{"compound": "C₂N₂S", "space_group": "Pbca, #61", "system": "(100) plane strained biaxially by +3%", "measured": "unstrained C2N2S (Pbca): volume = 18.88 Å³/atom (diffraction)", "method": "r2SCAN+D3(BJ)", "volume per atom [Å³/atom]": 17.6}
{"compound": "chalcopyrite GaAgSe₂", "space_group": "I-42d, #122", "method": "r2SCAN meta-GGA", "remark": "doubtful: two programs disagree under PBEsol", "imaginary refractive index (589 nm)": 0.347}
{"compound": "ordered LuW₀.₅Mo₀.₅", "space_group": "P4mm, #99", "system": "(100) plane strained biaxially by -2%", "method": "PET-MAD-S 1.6 (machine-learned potential)", "volume per atom [Å³/atom]": 20.7}
{"compound": "strontium gallium oxide (Sr₆Ga₂O)", "space_group": "Fm-3m, #225", "method": "HSE06 hybrid DFT", "lowest Γ-point phonon frequency excluding acoustic modes (imaginary reported as negative) [cm⁻¹]": -51.51}
{"compound": "aluminum nickel sulfide (Al₃NiS₆)", "space_group": "R-3, #148", "method": "PBEsol+DMFT", "largest lasting magnetic moment of any d shell in the paramagnetic regime [μ_B]": 0.589, "largest equal-time local magnetic moment of any d shell [μ_B]": 1.205, "quasiparticle mass enhancement factor m*/mb": 1.672}
{"compound": "zinc indium aluminum oxide (Zn₄InAlO₇)", "space_group": "P6₃/mmc, #194", "system": "-2.4% uniaxial deformation along [1-100]", "method": "DFT (PBEsol)", "electron effective mass m* [m_e]": 0.23}
{"compound": "thallium vanadium bromide (TlVBr₆)", "space_group": "F-43m, #216", "method": "GW (G0W0@r2SCAN)", "computed E_gap [eV]": 1.71}
{"compound": "chalcopyrite CuBS₂", "measured": "band gap = 3.61 eV (powder, UV-Vis diffuse reflectance)", "method": "HSE06 hybrid DFT", "computed smallest valence-to-conduction band gap at the same k-point [eV]": 2.768}
{"compound": "C8H6Se2", "space_group": "P21/c", "system": "at 1 GPa", "method": "rVV10", "hole effective mass (harmonic mean over directions) [m_e]": 1.984}
{"compound": "IrNi3Cu3", "space_group": "I4mm", "method": "N12", "magnetization M [μB/atom]": 0.19}
{"compound": "gold nickel phosphide (AuNiP)", "space_group": "P4/nmm, #129", "system": "with the lattice vectors of RhNiP", "method": "HSE06 hybrid DFT", "computed E_gap [eV]": 0.00}
{"compound": "Cr2CdC", "space_group": "R3m", "method": "HISS", "remark": "doubtful: the cell isn't fully relaxed", "computed E_gap [eV]": 0.00}
{"compound": "Co3Ag2Cu", "space_group": "C2/m", "method": "DFT (PBEsol)", "heat of formation [eV/atom]": 0.28}
{"compound": "Sb₄Te₃", "space_group": "R-3m, #166", "system": "+1.2% uniaxial deformation along [0001]", "method": "rev-vdW-DF2", "computed E_gap [eV]": 0.00}
{"compound": "intermetallic Y₄Zn₄AlPb", "space_group": "P4/m, #83", "system": "(100) plane strained biaxially by -0.8%", "method": "HSE06 hybrid DFT", "DOS within ~0.2 eV of EF [states/eV per atom]": 0.396, "E(ε) − E(0) [meV atom⁻¹]": 1.393, "average in-plane normal stress (+ tensile, − compressive) [GPa]": -1.188}
{"compound": "MoTa₂S₅Se", "space_group": "Cm, #8", "system": "shear strain of +1.5% between the [100] and [010] directions", "method": "r2SCAN+D3(BJ)-ATM+SOC", "DOS within ~0.2 eV of EF [states/eV per atom]": 0.577}
{"compound": "tin telluride (SnTe₂)", "space_group": "Pa-3, #205", "system": "(111) plane strained biaxially by -1.5%", "method": "PET-OMat-S (machine-learned potential)", "volume per atom [Å³/atom]": 36.7}
{"compound": "ordered Mg₀.₇₅Zn₀.₂₅Se₀.₅Te₀.₅", "space_group": "Pmm2, #25", "method": "WC", "electron effective mass m* [m_e]": 0.16}
{"compound": "Li₂BaGeSSe₃", "space_group": "P1, #1", "method": "DFT-LDA", "hole effective mass (harmonic mean over directions) [m_e]": 0.812}
{"compound": "CdCoF5", "space_group": "Immm", "method": "SevenNet-l3i5 (machine-learned potential)", "remark": "without LO-TO splitting", "top zone-centre optical mode [cm⁻¹]": 527}
{"compound": "Al₄Ga₂N₃As₃", "space_group": "Cm, #8", "system": "+1% uniaxial deformation along [010]", "method": "DFT (PBEsol)", "DOS within ~0.4 eV of EF [states/eV per atom]": 0.118, "E(ε) − E(0) [meV atom⁻¹]": 0.668, "longitudinal stress in uniaxial tension (+) or compression (−) [GPa]": 1.371}
{"compound": "Zn2ScPN4", "space_group": "I-4", "system": "on the lattice of Zn2GaPN4", "method": "DFT (PBEsol)", "C33 [GPa]": 275.1, "C44 [GPa]": 81.59, "ν (Hill average)": 0.377, "speed of sound (longitudinal, polycrystalline) [km s⁻¹]": 7.771, "isotropic aggregate VS [km s⁻¹]": 3.458, "elastic Debye temperature θD [K]": 529.5}
{"compound": "vanadium iron germanide (V₄Fe₅Ge)", "space_group": "P4/mmm, #123", "method": "PET-OMat-S (machine-learned potential)", "heat of formation [eV/atom]": -0.13}
{"compound": "yttrium platinum oxide (Y₂Pt₂O₅)", "space_group": "P4₂/m, #84", "method": "LDA+U", "electron effective mass m* [m_e]": 1.27}